Simulation summary

At the PET-OMAD-S (machine-learned potential) level, As substituting for S in Pb4SnSSe4 in R3m (1 in 4) shows a substitutional energy of 1.10 eV.

At the r2SCAN level, the (110) K2Pt surface in Fm-3m, #225 (10.6 Å thick) shows an ionization potential of 3.17 eV.

When BeGeN2 (Pmc21) is measured, the band gap is 4.9 eV (powder, diffuse reflectance). According to HSE06, BeGeN2 in Pna2_1, #33 has a calculated direct band gap of 5.095 eV.

According to PBEsol, FrGaP in Immm, #71 has a formation enthalpy of -0.31 eV atom⁻¹.